r2SCAN meta-GGA run on CoK2H7 in P63mc, no. 186 finished: net Bader charge of hydrogen = -0.29 e
r2SCAN meta-GGA run on Fe5Co7Si8 in P2/m finished: heat of formation = -0.36 eV/atom
DFT (PBE) run on YMnO4 in I41/amd finished: magnetic moment per atom = 0.00 Bohr magnetons per atom
DFT (PBE) run on CrHoB4 in Cmmm, no. 65 (remark: 4f moments left out) finished: magnetic moment per atom = 0.00 Bohr magnetons per atom
HSE06 hybrid DFT run on Zr2YbO5 in Cmcm, no. 63 finished: calculated Eg = 1.59 eV
r²SCAN+rVV10 run on KBiSe2 in R-3m finished: density = 5.63 g/cm³, decomposition energy (negative if stable) = -66 meV atom⁻¹, cohesive energy Ec = 3.15 eV/atom
rev-vdW-DF2 run on PtBa3I4 in P-3m1, no. 164 finished: mean atomic volume = 45.1 Å³ per atom
r²SCAN+rVV10 run on U2O2Te in I4/mmm, no. 139 finished: heat of formation = -2.67 eV/atom
r²SCAN+U run on CsMnFeF6 in Imma finished: density = 3.98 g/cm³
HSEsol run on PdCs2Sb2 in Cmcm, no. 63 finished: calculated Eg = 1.20 eV
r2SCAN meta-GGA run on BaNi2MnO6 in P312 finished: largest local moment = 2.52 Bohr magnetons, μ0M = 0.00 T, magnetic energy difference ΔE = E_other − EFM (lowest-energy other order) = -15.5 meV per magnetic atom
r2SCAN meta-GGA run on Ba8RuSi in P4/nmm finished: mean atomic volume = 55.5 Å³ per atom
HSE06 hybrid DFT run on Be2HBO3F2 in P1 finished: heat of formation = -2.59 eV/atom
a learned potential (on structures that it relaxed and DFT didn't) run on Ag3SbS4 in R3c, no. 161, ion: Ag, by: vacancy, directions: 1 finished: silver vacancy migration energy Em (machine-learning interatomic potential) = 0.38 eV
r2SCAN meta-GGA run on AlAsO4 in I41md, no. 109 finished: magnetic moment per atom = 0.00 Bohr magnetons per atom
DFT (PBE) run on β-WB in Cmcm, no. 63 finished: shear modulus G = 189 GPa, Young's modulus = 480 GPa [measured: Young's modulus = 608 GPa (β, orthorhombic Bf CrB-type)]
r²SCAN+U run on In4ScF7 in F-43m, no. 216 finished: magnetic moment per atom = 0.00 Bohr magnetons per atom
r2SCAN meta-GGA run on Sm2O2Se in P-3m1 finished: mean atomic volume = 18.7 Å³ per atom [measured: volume = 18.36 Å³/atom (diffraction)]
HSE06 hybrid DFT run on ScYS3 in Fddd, no. 70 finished: calculated Eg^dir = 2.40 eV
HSE06 hybrid DFT run on AuTlS2 in P4/mbm, no. 127 finished: magnetic moment per atom = 0.00 Bohr magnetons per atom
r2SCAN meta-GGA run on MnRe5B2 in Amm2, no. 38 finished: compression modulus = 334 GPa
r2SCAN meta-GGA run on K2PbNi2C4N4 in Fmm2, no. 42, no spin finished: mean atomic volume = 17.7 Å³ per atom
HSE06 hybrid DFT run on TlInC2N4 in I-42d, no. 122 finished: calculated Eg = 3.76 eV
DFT (PBE) run on NbCu2CsS4 in Ama2, no. 40 finished: density = 3.75 g/cm³, decomposition energy (negative if stable) = -93 meV atom⁻¹, cohesive energy Ec = 4.28 eV/atom